Formula & Space group & System & Functional & Theoretical band gap [eV] & observed \\
\hline
ScNi & No. 221 & - & PBEsol & 0.00 & - \\
In5Bi & No. 155 & - & HSE12s & 0.00 & - \\
211 MAX phase Ta2AlC & - & (11-20) surface, slab thickness = 7.7 Å & HSE06 & 0.00 & bulk Ta2AlC (211 MAX phase, P63/mmc): band gap = 0 eV (a metal, no gap) \\
Ta7VCr2Mn2 & I4mm & - & r2SCAN & 0.00 & - \\
CaAl2O4 & No. 11 & (0 1 0) surface, slab thickness = 3.8 Å & r2SCAN & 4.31 & - \\
Mg6Sn5Bi & No. 71 & (0 0 1) surface, slab thickness = 14.5 Å & r2SCAN+D3(BJ) & 0.00 & - \\
Rh2Pd & No. 164 & (0001) surface, slab thickness = 19.8 Å & PBEsol & 0.00 & - \\
Ta5Mo4Co & No. 123 & (1 1 0) surface, slab thickness = 4.5 Å & HSE06 & 0.00 & - \\
Sc4TiO4Se4 & No. 12 & - & HSE06 & 0.63 & - \\
SrZrO3 & No. 15 & (0 0 1) surface, slab thickness = 5.5 Å & HLE16 & 4.53 & - \\
ordered LiTe0.5S1.5 & No. 14 & (0 0 1) surface, slab thickness = 11.5 Å & r2SCAN & 1.23 & bulk LiTe0.5S1.5 (P21/c): band gap = 1.95 eV (powder, diffuse reflectance) \\
Ni3Fe & R-3m & - & HSE06 & 0.00 & - \\
Sc2Ga3AlN6 & No. 65 & - & HSE06 & 1.70 & - \\
Mn4FePtNi4 & No. 99 & (1 1 0) surface, slab thickness = 4.1 Å & HSE06 & 0.00 & - \\
InClBr2 & No. 5 & 2D sheet, 1L & r2SCAN+D3(BJ) & 3.80 & - \\
TiCl2 & No. 12 & 2D sheet, 2 monolayers & LDA & 0.26 & - \\
AsSe & No. 225 & - & HISS & 0.00 & AsSe (amorphous): optical gap = 2.0 eV (approximate) \\
CoPdNi2 & No. 187 & (11-20) surface, slab thickness = 5.1 Å & HSE06 & 0.00 & - \\
Ti2Ru3Ga & P4/mmm & - & HSE06 & 0.00 & - \\
Rb2SbSnH & No. 11 & - & TASK & 1.50 & - \\
CaPbMo2O8 & I-4 & - & r2SCAN & 3.03 & - \\
NbAu & No. 67 & (1 0 0) surface, slab thickness = 5.4 Å & HSE06 & 0.00 & - \\
CaLaCuGa & - & (110)-oriented film, roughly 10 Å in thickness, outermost Ca sites occupied by Mg & vdW-DF & 0.00 & - \\
ordered In0.5Al0.5P0.25Sb0.75 & No. 8 & - & HSE06 & 0.88 & - \\
Fe4Co5 & No. 139 & (1 0 0) surface, slab thickness = 8.4 Å & PBEsol & 0.00 & - \\
CsLaSTe & No. 160 & (11-20) surface, slab thickness = 8.9 Å & optB88-vdW & 1.92 & - \\
Zr4CoNiPt2 & No. 6 & - & HSE06 & 0.00 & - \\
BiVO4 & Pbcn & (010) surface, 17.8 Å film & HISS & 4.48 & - \\
Hf5Fe4Cu & P4/mmm & (101) surface, 9.1 Å film & HISS & 0.00 & - \\
Bi2S3 & No. 167 & (0001) surface, slab thickness = 12.4 Å & vdW-DF3-opt2 & 1.26 & bulk Bi2S3 (orthorhombic, Pnma): band gap = 1.3 eV \\
PdNiIn3 & P-3m1 & - & HSEsol & 0.00 & - \\
Sr2CaIn2As4 & C2/m & - & HISS & 0.79 & - \\